Calculated properties

1. zirconium telluride ZrTe2, 2D sheet, uniaxial strain εxx = +1%, x ∥ shortest lattice vector: GGA-PBE density of states within about 0.2 eV of the Fermi level 0.323 states/eV per atom
2. Hf2SiN4 [Cc]: MS2 hole mass (harmonic mean over directions) 2.103 m_e
3. hafnium vanadium oxide HfVO4 [Pmc2_1], +1% strain applied along the [001] axis: LDA density of states within about 0.4 eV of the Fermi level 0.300 states/eV per atom, largest spin moment on one atom 0.798 μB
4. SnSi2C3 [Cm], -0.75% isotropic strain within the (001) plane: GGA-PBE computed smallest direct gap 1.288 eV
5. epsilon-FeSi: HSE (remark: doubtful: the step to a band edge, which was taken from another method's bands, may not hold here) computed smallest direct gap 1.432 eV; vs experimental value: smallest direct gap = 0.08 eV (single crystal, 4.2 K, infrared reflectivity and THz spectroscopy)
6. GeBi2Sb2Te7 [P3m1]: GGA-PBEsol (remark: doubtful: the gap is so narrow that the bands may be inverted) electron effective mass 0.12 electron masses
7. ordered In0.75Ga0.25N [Pm], +1% isotropic strain within the (001) plane: GGA-PBEsol volume 14.6 Å³ per atom
8. Cd6SeTe5 [Cm]: HSEsol computed smallest direct gap 1.335 eV
9. Hf3Zr2CN4 [Immm], +1.2% isotropic strain within the (001) plane: MACE-MPA-0 (machine-learned potential) energy relative to the unstrained cell 5.515 meV/atom, mean in-plane stress, positive in tension 6.052 GPa
10. wurtzite ZnTe [P6_3mc]: Stillinger-Weber (force field) shear modulus (Hill average) 20.11 GPa, Young's modulus (Hill average) 53.34 GPa, elastic constant C11 79.44 GPa, elastic constant C12 38.51 GPa, elastic constant C13 35.96 GPa, elastic constant C33 81.79 GPa; vs experimental value: ZnTe (F-43m): shear modulus = 23.5 GPa, Young's modulus = 61 GPa (literature aggregate value)
11. Zn3SeTe2 [Cmc2_1], +4.5% biaxial strain parallel to (001), zero out-of-plane strain: GGA-PBE mean in-plane stress, positive in tension 4.156 GPa
12. ruthenium cobalt silicide RuCo3Si8 [C2/m]: GFN1-xTB (tight binding) volume 14.4 Å³ per atom
13. Cr3C2N [P-62m], +0.8% biaxial strain in the (0001) plane: PET-MAD-S 1.6 (machine-learned potential) volume 8.2 Å³ per atom
14. GaS, sheet: HSE06@PBE computed band gap 3.27 eV
15. gadolinium nickel silicide GdNi2Si3 [P6/mmm]: PET-OMat-S (machine-learned potential) (remark: without LO-TO splitting) highest zone-center phonon 441 cm⁻¹
16. ordered Hf0.25Ti0.75Si2 [Amm2]: GGA-PBE lattice constant a 7.196 Å, lattice constant b 3.585 Å, lattice constant c 13.84 Å, density 5.085 g/cm³, mean distance to the nearest neighbour 2.514 Å
17. Sn3Se2Te [Immm]: GGA-PBE formation energy -0.36 eV per atom
18. HfSiC2 [Pm]: GGA-PBEsol computed smallest direct gap 0.521 eV
19. Re2SSe3 [P3m1]: r²SCAN density of states within about 0.2 eV of the Fermi level 0.693 states/eV per atom
20. fluorite-type ZrH2: PET-OMat-S (machine-learned potential) (remark: doubtful: the cell is unstable against strain in DFT) elastic constant C11 102.9 GPa, elastic constant C12 137.2 GPa, elastic constant C44 20.37 GPa
21. Fe-Ni compound Fe3Ni2 [P4/mmm]: GGA-PBE volume 11.4 Å³ per atom
22. rutile GeO2, +1% isotropic strain within the (001) plane: r²SCAN volume 9.4 Å³ per atom; vs experimental value: unstrained GeO2 (P42/mnm): volume = 9.21 Å³/atom (diffraction)
23. Mg-Ag-Au compound Mg4Ag3Au [Im-3m], -2.25% isotropic strain within the (001) plane: EAM (force field) energy relative to the unstrained cell -1.581 meV/atom, mean in-plane stress, positive in tension 0.624 GPa
24. gallium arsenide GaAs [P6_3/mmc]: PBE+D3(BJ) (remark: without LO-TO splitting) highest zone-center phonon 162 cm⁻¹; vs experimental value: GaAs (F-43m): highest zone-centre phonon = 269.1 cm⁻¹ (polycrystal, 295 K, micro-Raman)